Task: estimate the PET-OMAD-S (machine-learned potential) result for TaNb5C2N4 in C2/m (remark: without LO-TO splitting).
Answer: top zone-centre optical mode 710 cm^-1

Q: What does rev-vdW-DF2 give for trigonal Ge2As2Te5 in P-3m1 (remark: doubtful: the k-points may have missed a band edge, or a crossing of bands)?
A: The calculated energy band gap is 0.3 eV.

Task: estimate the DFT (PBE) result for cubic ScNiSb in F-43m (on the lattice of LuNiSb).
Answer: maximum spin magnetic moment on a single atom 0.000 μB

Q: What does DFT (PBEsol) give for orthorhombic AgRu in Ama2?
A: The crystal density is 11.48 g/cm³, the average nearest-neighbor distance is 2.610 angstrom, the a is 4.348 angstrom, the b-axis lattice constant is 9.433 angstrom and the c is 5.895 angstrom.

Q: What does DFT (PBE) give for Zn4S3Se in P3m1?
A: The a is 3.901 angstrom, the c is 12.78 angstrom, the crystal density is 4.307 g/cm³ and the average nearest-neighbor distance is 2.371 angstrom.

Q: What does non-SCC DFTB+LJ (tight binding) give for an atomically thin sheet of BN (boron nitride) (-1.5% biaxial strain in its plane)?
A: The E_strain is 15.56 meV/atom and the avg. in-plane σ2D (tension > 0) is -6.312 N/m.

Task: estimate the DFT (PBE) result for RuSi2 in Fm-3m.
Answer: density of states within about 0.2 eV of the Fermi energy 0.733 states/eV per atom and mean carrier speed at the Fermi energy 5.779 10⁵ m/s

Task: estimate the r2SCAN meta-GGA result for an atomically thin sheet of ordered FeS0.5Se0.5 (+1.5% uniaxial strain along a shortest lattice vector).
Answer: calculated energy band gap 0.0 eV

Q: What does DFT-LDA give for orthorhombic HfGe2SiO8 in Imm2 (at 4 GPa)?
A: The V/N is 9 A^3/atom.

Task: estimate the SevenNet-0+D3(BJ) (machine-learned potential) result for rhombohedral ordered K0.5Li0.5Ta0.5Nb0.5S3 in R3.
Answer: heat of formation -1.0 eV atom⁻¹

Q: What does DFT (PBE) give for monoclinic P2SiWO8 in Pm (remark: doubtful: it includes the strain energy of another functional's geometry)?
A: The heat of formation is -1.7 eV atom⁻¹.

Q: What does DFT (PBE) give for TiVMn in Imma?
A: The crystal density is 6.179 g/cm³, the average nearest-neighbor distance is 2.556 angstrom, the a is 4.847 angstrom, the b-axis lattice constant is 5.002 angstrom, the c is 6.816 angstrom and the average of the 16 shortest interatomic distances from the Ti site is 2.899 angstrom.

As measured, unstrained HfO2 (monoclinic, P21/c) has a smallest direct gap of 5.61 eV (powder, 300 K, diffuse reflectance).
Task: estimate the GW (G0W0@PBE) result for HfO2 in P42/nmc (-0.8% uniaxial strain along [100]).
Answer: calculated Eg^dir 6.214 eV

Q: What does MACE-MPA-0 (machine-learned potential) give for perovskite-type LaRh3B (+1.5% uniaxial strain along [001])?
A: The E_strain is 2.019 meV/atom and the applied uniaxial stress (σ > 0 for tension) is 2.725 GPa.

Task: estimate the MACE-MPA-0 (machine-learned potential) result for tetragonal Mg2SnCdS4 in P4/mmm.
Answer: heat of formation -0.9 eV atom⁻¹

Task: estimate the PET-OMAD-S (machine-learned potential) result for orthorhombic ordered In0.25Ga0.5Al0.25Sb in Pmm2 (-0.8% biaxial strain in the (001) plane).
Answer: V/N 30 A^3/atom

Q: What does PBE+D3(BJ) give for trigonal In4Al2N5P in P3m1 (on the lattice of Ga4Al2N5P)?
A: The density of states within about 0.4 eV of the Fermi energy is 0.035 states/eV per atom.

Q: What does HSE06 hybrid DFT give for rhombohedral MgAl2HfO6 in R32?
A: The calculated Eg^dir is 5.446 eV.

Q: What does TPSS give for O3-sodium cobalt oxide (remark: doubtful)?
A: The direction-averaged hole mass mh (harmonic mean) is 4.139 m_0.

Task: estimate the DFT (PBEsol) result for orthorhombic NiCoPt2 in Cmmm (+2% biaxial strain in the (010) plane, other dimensions held).
Answer: net spin moment 0.9 μ_B/atom

Task: estimate the rev-vdW-DF2 result for trigonal Ge2Ga2S5 in P-3m1.
Answer: V/N 19 A^3/atom

Task: estimate the DFT (PBE) result for A-type scandium sesquioxide (remark: doubtful: it includes the strain energy of another functional's geometry).
Answer: ΔE relative to R-3c 93.64 meV/atom

Q: What does MACE-MPA-0 (machine-learned potential) give for double perovskite Cs2AgInF6 in Fm-3m?
A: The Voigt–Reuss–Hill shear modulus is 8.85 GPa, the Young's modulus (Voigt–Reuss–Hill average) is 24.51 GPa, the elastic tensor component C11 is 43.68 GPa, the elastic tensor component C12 is 31.19 GPa, the elastic tensor component C44 is 11.18 GPa and the Hill-averaged Poisson ratio is 0.385.

Experimentally, AlAs (F-43m) has a shear modulus of 44 GPa and a Young's modulus of 116 GPa.
Q: What does TPSS give for wurtzite aluminium arsenide in P63mc?
A: The Voigt–Reuss–Hill shear modulus is 39.67 GPa, the Young's modulus (Voigt–Reuss–Hill average) is 100.3 GPa, the elastic tensor component C11 is 129.0 GPa, the elastic tensor component C12 is 47.84 GPa and the elastic tensor component C13 is 33.98 GPa.